Calculated properties

SnSi3Ge4 (Cm), +1.6% biaxial strain in the (001) plane, other dimensions held by PBE => energy relative to the unstrained cell 5.685 meV/atom, mean in-plane stress, positive in tension 2.401 GPa
cubic GdLaPd$_4$ (F-43m) by PBEsol (remark: doubtful) => density of states within about 0.2 eV of the Fermi level 0.459 states/eV per atom, spin polarisation near the Fermi level -28.60 %
monoclinic TiGeO$_4$ (P2$_1$/c), -4.5% axial strain in the [100] direction by rigid-ion Morse (force field) => energy relative to the unstrained cell 23.02 meV/atom, uniaxial stress, positive in tension -16.72 GPa
hexagonal Co$_2$Al$_5$ (P6$_3$/mmc), -1.5% equibiaxial strain in (0001) by r2SCAN => volume 13 Å³ per atom [experiment: unstrained Co2Al5 (P63/mmc): volume 13.67 Å³/atom (diffraction)]
B2NP (Imm2) by LDA (remark: doubtful: it includes the strain energy of another functional's geometry) => energy of formation -0.2 eV per atom
BaTiV2O8 (I-4m2) by HSE06 => calculated smallest direct gap 2.949 eV
rhombohedral InGaO$_3$ (R3c) by HSE06@PBE => calculated band gap 3.3 eV [experiment: InGaO3 (β-Ga2O3 type, C2/m): band gap 3.3 eV (approximate)]
In2NSb (Cm), -2.4% uniaxial strain along [100] by PBEsol => volume 23 Å³ per atom